Calculated properties

crystal	symmetry	case	experimental value	method	remark	result
SrCaPt2O6 (strontium calcium platinum oxide)	C2/m, #12	-	-	SevenNet-0 (machine-learned potential)	-	frequency of the lowest Γ-point optical mode (negative values denote imaginary frequencies) 47.25 cm⁻¹
chalcopyrite CuGaTe2	I-42d	+3% uniaxial strain along [100], other dimensions held	CuGaTe2 (I-42d): hole mass 0.65 m_e (powder, doped, 300 K, density-of-states mass from measured Seebeck and Hall data)	DFT (LDA)	doubtful: the gap is so narrow that the bands may be inverted	hole eff. mass (directional harmonic avg.) 0.070 m₀
intermetallic NiAgCu5	R3m, #160	-	-	SOGGA	doubtful: it includes the strain energy of another functional's geometry	formation energy per atom 0.09 eV atom⁻¹
Pb2Sn2HgS5 (lead tin mercury sulfide)	R3m, #160	-	-	MACE-MPA-0 (machine-learned potential)	-	cell volume per atom 25.2 Å³/atom
intermetallic CdIrSn2	Cmcm, #63	-	-	DFT (PBEsol)	-	formation energy per atom -0.19 eV atom⁻¹
As4Te3S3	Cm	+1.2% biaxial strain in the (001) plane	-	TASK	-	calculated VBM–CBM gap 1.01 eV
intermetallic SrScIr2Ga2	P-3m1, #164	-	-	HSEsol	-	frequency of the lowest Γ-point optical mode (negative values denote imaginary frequencies) 89.25 cm⁻¹
GeZrF6	Cmme, #67	-	-	DFT (LDA)	doubtful	electron band mass 7.70 m₀
intermetallic MgPd5Ag2	I4/mmm, #139	-	-	MS1	-	density of electronic states g(E) within roughly 0.2 eV on either side of the Fermi level 0.767 states/eV per atom
Zr3Cr2C2N3	I4mm, #107	-	-	M06-SX	-	net spin moment 0.60 μB/atom
Ni5Si	P-62m	+1.5% uniaxial strain along [11-20]	-	DFT (PBEsol)	-	calculated VBM–CBM gap 0.00 eV
Ni6AlGaSi4 (nickel aluminum gallium silicide)	P6/mmm, #191	-	-	PET-OMat-S (machine-learned potential)	-	bulk modulus B 157 GPa